{"compound": "Ca2O7P2", "space_group": "C2/c", "method": "HSE06", "theoretical smallest valence-to-conduction band separation at the same k-point [eV]": 7.37}
{"compound": "O8Se2Sr4TiZr2", "space_group": "Pc", "method": "r2SCAN", "D_calc [g/cm^3]": 5.22, "decomposition energy ΔEd (compound minus competing phases) [meV/atom]": 83, "atomisation energy per atom [eV/atom]": 6.21}
{"compound": "Pt-Tl-In compound Pt2TlIn", "space_group": "P-6m2", "method": "r2SCAN", "D_calc [g/cm^3]": 14.01, "decomposition energy ΔEd (compound minus competing phases) [meV/atom]": 12, "atomisation energy per atom [eV/atom]": 4.36, "Fermi-level density of states [per eV per atom]": 0.31}
{"compound": "Ho3Er3Ta4B20", "space_group": "P6/mmm", "system": "(10-15) surface", "method": "r²SCAN+rVV10", "surface energy [J/m^2]": 3.28}
{"compound": "CaCdHInOS3", "space_group": "R3m", "method": "HSE06+D3", "magnetic moment [Bohr magnetons per atom]": 0.00}
{"compound": "strontium zinc oxide (SrZn3O4)", "space_group": "Cmc21", "method": "HSE06", "theoretical band gap [eV]": 3.03}
{"compound": "Fe-Sn compound Fe6Sn23", "space_group": "Fm-3m", "method": "r2SCAN", "magnetic moment [Bohr magnetons per atom]": 0.00}
{"compound": "Cs3Sc7Zr3S15", "space_group": "Cm", "system": "(010) surface", "method": "r2SCAN", "surface energy [J/m^2]": 0.73}
{"compound": "Ge14Mg13PSb27Zn", "space_group": "P1", "method": "HSEsol", "magnetic moment [Bohr magnetons per atom]": 0.00}
{"compound": "wurtzite ZnS", "space_group": "P63mc", "experimental value": "ZnS (phase not stated): formation enthalpy = -202.9 kJ/mol (298 K)", "method": "HSE06", "formation enthalpy [eV/atom]": -0.97}
{"compound": "Ru-Rh-Pd-Au compound Ru9Rh6PdAu8", "space_group": "P-62m", "system": "(0001) surface, slab: large", "method": "r2SCAN", "ΔE_H* (r2SCAN) [eV]": -0.01, "energy of adsorption of OOH (r²SCAN meta-GGA) [eV]": 4.40, "r²SCAN adsorption energy difference ΔE_H − ΔE_OOH [eV]": -4.40}
{"compound": "BeCN2", "space_group": "I-42d", "method": "r2SCAN", "bulk modulus K [GPa]": 113}
{"compound": "Ca3AlP3", "space_group": "P63/m", "method": "r2SCAN", "cell volume per atom [Å3/atom]": 25.9}
{"compound": "zirconium titanium oxide (Zr2TiO6)", "space_group": "P42/mnm", "method": "DD-r²SCANH with spin-orbit coupling", "DD-r²SCANH Eg(min. direct) − Eg(fundamental) [eV]": 0.07}
{"compound": "NdPmF6", "space_group": "P321", "method": "r2SCAN", "remark": "4f moments left out", "magnetic moment [Bohr magnetons per atom]": 0.00}
{"compound": "titanium iron antimonide (TiFeSb)", "space_group": "Pnma", "method": "r2SCAN", "ΔE for the lowest-energy site swap of two unlike atoms [eV]": 1.62}
{"compound": "As6O2Sr11", "space_group": "P-4m2", "method": "HSE06", "theoretical smallest valence-to-conduction band separation at the same k-point [eV]": 1.51}
{"compound": "potassium cobalt tantalum nitride (K3Co2TaN4)", "space_group": "P-1", "method": "r2SCAN", "formation enthalpy [eV/atom]": -0.44}
{"compound": "Co-Ir-Pt compound Co2IrPt2", "space_group": "I4/mmm", "method": "r2SCAN", "D_calc [g/cm^3]": 17.31, "decomposition energy ΔEd (compound minus competing phases) [meV/atom]": 69, "atomisation energy per atom [eV/atom]": 5.63, "Fermi-level density of states [per eV per atom]": 1.01}
{"compound": "Nb-Tc-Al compound Nb6Tc7Al", "space_group": "R-3", "method": "r2SCAN", "D_calc [g/cm^3]": 9.59, "decomposition energy ΔEd (compound minus competing phases) [meV/atom]": -5, "atomisation energy per atom [eV/atom]": 6.58, "Fermi-level density of states [per eV per atom]": 0.50}
{"compound": "MoS4Te2Ti2 (0001)", "space_group": "R-3m", "method": "r2SCAN", "surface energy [J/m^2]": 0.04}
{"compound": "yttrium aluminum oxide (Y3AlO6)", "space_group": "Cmc21", "method": "r²SCAN+rVV10", "bulk modulus K [GPa]": 157}
{"compound": "molybdenum gallium nitride (Mo3Ga2N2)", "space_group": "P-6m2", "system": "(20-21) surface", "method": "r2SCAN", "surface energy [J/m^2]": 1.71}
{"compound": "Co2MnSn", "space_group": "Fm-3m", "system": "(331) surface", "method": "r2SCAN", "E_vac − EF [eV]": 4.28}
{"compound": "Sc31As10S30", "space_group": "P-1", "method": "r²SCAN+rVV10", "formation enthalpy [eV/atom]": -2.01}
{"compound": "lead hafnium sulfide (Pb2HfS4)", "space_group": "Pbam", "system": "(0 1 0) surface", "method": "r²SCAN+rVV10", "surface energy [J/m^2]": 0.36}
{"compound": "Na2SSe", "space_group": "P-6m2", "method": "r²SCAN+rVV10", "magnetic moment [Bohr magnetons per atom]": 0.00}
{"compound": "copper gold tantalum telluride (Cu2AuTaTe4)", "space_group": "P-42m", "method": "r²SCAN+rVV10", "shear modulus μ [GPa]": 22, "elastic modulus (E) [GPa]": 56}
{"compound": "calcium zirconium nitride (CaZr3N4)", "space_group": "Pm-3m", "method": "r2SCAN", "shear modulus μ [GPa]": 166, "elastic modulus (E) [GPa]": 401}
{"compound": "calcium titanium oxide (Ca2TiO4)", "space_group": "Pbam", "method": "HSE06", "theoretical band gap [eV]": 4.41}
{"compound": "yttrium zinc tungsten oxide (YZnWO5)", "space_group": "Pbam", "method": "r2SCAN", "formation enthalpy [eV/atom]": -2.61}
{"compound": "metacinnabar (HgS)", "experimental value": "HgS (F-43m): optical gap = 0.54 eV (film, absorption edge from transmission and reflection)", "method": "HSE06 with spin-orbit coupling", "theoretical band gap [eV]": 0.34}